First-principles data

With r²SCAN, we obtain for the (010) surface of Y2Hf2O7 (C2/m) (9.4 Å film) an electron affinity of 1.8 eV.
With GGA-PBE, we obtain for a neutral N interstitial in Pt7Cu (Fm-3m) (32-atom cell, Pt-rich) a defect formation energy of 2.5 eV.
When CdO (Fm-3m) is measured, the volume is 12.95 Å³/atom (diffraction). With CHGNet 0.3.0 (machine-learned potential), we obtain for CdO (Fm-3m) a volume of 14 Å³ per atom.
With GGA-PBEsol, we obtain for Cd substituting for Zn in MoSi2-type Ti2Zn (I4/mmm) (1 in 9) a substitution energy of 0.5 eV.
Experimentally, FePd (alloy, Fm-3m) has a saturation moment per atom of 1.685 μB (magnetic induction). With GGA-PBEsol, we obtain for FePd (R-3m) a net moment of 1.6 μB per atom.
Calculations on the (001) surface of Nb3N5 (Cmcm) (5.2 Å film) with GGA-PBE yield an ionization potential of 5.4 eV.
Calculations on the (100) surface of scandium phosphate (ScPO₄) (I4̄) (14.3-Å-thick slab) with MACE-MPA-0 (machine-learned potential) yield a surface energy of 0.9 J/m².
With GGA-PBE, we obtain for the (11-20) surface of Cd3SeTe2 (P3m1) (4.6 Å film) an electron affinity of 3.6 eV.
Calculations on CsTlI₂ (101̄0) (P3̄m1) (4.5-Å-thick slab) with SevenNet-l3i5 (machine-learned potential) yield a surface energy of 0.1 J/m².
With GGA-PBE, we obtain for Ba₂SrPbO (P4/mmm) a volume of 32 Å³ per atom.
With r²SCAN, we obtain for a neutral missing Ni atom in ilmenite-type nickel titanate (periodic cell with 40 atoms) (remark: not the ground state) a net spin moment of the cell of 12 μB and a largest spin moment on one atom of 1.522 μB.
Calculations on HfZrN2 (I41/amd) with GGA-PBE yield a density of states within about 0.2 eV of the Fermi level of 0.301 states/eV per atom.
With RPBE, we obtain for the (11-20) surface of CdHgSTe (P3m1) (6.5 Å film) a calculated smallest direct gap of 1.710 eV.
With PBE+D3(BJ), we obtain for Ga₃Al₃AsP₂Sb₃ (P31m) a volume of 25 Å³ per atom.
With PBE+D3, we obtain for the (10-10) surface of 4H-SiC (P63mc) (10.7 Å film, hydrogen-capped) an electron affinity of 2.4 eV.
With MACE-MPA-0+D3(BJ) (machine-learned potential), we obtain for M-yttrium tantalate (010) (C2/c) (11.1-Å-thick slab) a surface energy of 1.5 J/m².
With r²SCAN, we obtain for a neutral Sc vacancy (site 1 of 2) in LaGaSc2O6 (R3) (40-atom cell) a net spin moment of the cell of 3 μB and a largest spin moment on one atom of 0.393 μB.
Calculations on the (0001) surface of hcp Rh (P63/mmc) (15.2 Å film) with GGA-PBE yield a density of states within about 0.2 eV of the Fermi level of 1.760 states/eV per atom.
With GGA-PBEsol, we obtain for Hf₂Ta₃ (100) (C2/m) (13.8-Å-thick slab) a work function of 3.4 eV.
With r²SCAN, we obtain for a film with its surfaces parallel to the (111) planes of zirconium (Zr) (ca. 10 Å thick) a work function of 4.3 eV.
Calculations on ordered SnS₀.₅Se₀.₅ (P2₁/m) with HSE06@PBE yield a calculated band gap of 0.9 eV.
Calculations on Cd₃Hg₃S₃Te₂Se (P31m) with r²SCAN+D3(BJ)-ATM yield a calculated widest gap near the Fermi level of 0.226 eV and a calculated gap between filled and empty levels of 0.034 eV.
With GGA-PBE, we obtain for the (11-20) surface of BaSi2 (P6/mmm) (6.1 Å film) a density of states within about 0.2 eV of the Fermi level of 0.452 states/eV per atom.
Calculations on Ga substituting for Sn (12-fold site) in Ag3Cd3Sn2 (Pmm2) (12.5% Ga) with PBE+D3 yield a density of states within about 0.4 eV of the Fermi level of 0.311 states/eV per atom.
With PBE+D3(BJ), we obtain for a sheet of NbSnS4 (P2/m) (3 layers) a cleavage energy of 0.4 J/m².
With GGA-PBE, we obtain for BaCa2F6 (Immm) a shear modulus (Hill average) of 26.71 GPa, a Young's modulus (Hill average) of 70.76 GPa, a Poisson's ratio (Hill average) of 0.325, a longitudinal speed of sound in a polycrystal of 5.199 km/s and a transverse speed of sound in a polycrystal of 2.650 km/s.
Calculations on Cs₂PbSnICl₅ (Pmmm) with PET-OMat-S (machine-learned potential) (remark: doubtful: the cell and its end members may not have kept one structure) yield an energy of mixing from Cs2PbSnCl6 and Cs2PbSnI6 in the P4/mmm structure of 26.73 meV/atom.
Calculations on Te₃SeO₁₂ (P1̄) with PBE+D3(BJ) (remark: doubtful: it includes the strain energy of another functional's geometry) yield an energy of formation of -0.5 eV per atom.
In experiments on ZnS (F-43m), the longitudinal speed of sound is 5.38 km/s (sphalerite, isotropic polycrystalline average), the transverse speed of sound is 2.776 km/s (295 K, Voigt-Reuss-Hill average of measured elastic constants) and the Debye temperature is 315 K (zincblende). With GGA-PBE, we obtain for zinc-blende ZnS a longitudinal speed of sound in a polycrystal of 5.342 km/s, a transverse speed of sound in a polycrystal of 2.880 km/s and an elastic Debye temperature of 351.6 K.
With PBE+D3(BJ), we obtain for a 2D form of ordered SnS₁.₅Se₀.₅ (Cm) (2 monolayers) (remark: doubtful) a mean electron mass of 0.38 electron masses.
Calculations on Sb substituting for P in Ir2P (Fm-3m) (1 in 8) with r²SCAN yield a substitution energy of 2.4 eV.
With rVV10, we obtain for a sheet of WMoO6 (Pmc21) (2 layers) a mean distance to the nearest neighbour of 1.791 Å, a height between the outermost atoms of 13.58 Å and a mean spacing of the layers of 7.159 Å.